Calculated properties

Calculations on ScTi2O5 [C2/c] with DFT-r2SCAN yield an elastic shear modulus of 88 GPa and a Young's modulus of 230 GPa.
With r2SCAN+rVV10, we obtain for LaRuGa3 [I4mm] a bulk modulus K of 94 GPa.
Calculations on LiSc2Os [Fm-3m] with r2SCAN+rVV10 yield a cell volume per atom of 17.1 Å^3/atom.
With r2SCAN+rVV10, we obtain for mercury(II) tungstate [C2/c] an elastic shear modulus of 38 GPa and a Young's modulus of 101 GPa.
Calculations on Zr2TaC2 [Pmmm] with DFT-r2SCAN yield an elastic shear modulus of 130 GPa and a Young's modulus of 325 GPa.
Calculations on Li4Mn3V3Sb2O16 [P1] with r2SCAN+U (remark: the magnetic order is undecided) yield a magnetic moment of 0.21 μ_B/atom.
Calculations on the (013) surface of ordered Ga0.25Al0.75N [Pm] with DFT-r2SCAN yield a surface energy of 2.37 J m⁻².
With DFT-r2SCAN, we obtain for RbGd2CuS4 [Cmcm] a bulk modulus K of 56 GPa.
With DFT-r2SCAN, we obtain for La3Mg4In4 [Immm] an elastic shear modulus of 37 GPa and a Young's modulus of 90 GPa.
With DFT-HSE06, we obtain for Mg2V2O7 [P-1] a calculated E_g^dir of 4.25 eV.
With r2SCAN+U, we obtain for Sr16RhV7O32 [P4/mmm] a cell volume per atom of 13.3 Å^3/atom.
In the lab, MgSnN2 (alloy, Fm-3m) shows a band gap of 2.3 eV. With DFT-HSE06, we obtain for magnesium tin nitride [Pna2_1] a calculated E_g^dir of 2.27 eV.
Calculations on SrGaH5 [Pnma] with DFT-HSE06 yield a calculated E_g^dir of 4.73 eV and a calculated E_g (with SOC) of 4.60 eV.
With DFT-r2SCAN, we obtain for SLAO [I4mm] a magnetic moment of 0.00 μ_B/atom.
With a search for hops corrected in HSE06 (with a learned potential, which alone relaxed some or all structures), we obtain for foordite (tin niobate) a HSE06 migration energy for vacancy-mediated O diffusion along the most favorable pathway of 0.80 eV.
Calculations on the (021) surface of Ag16In15SbSe16S16 [C2] with DFT-r2SCAN yield a surface energy of 0.38 J m⁻².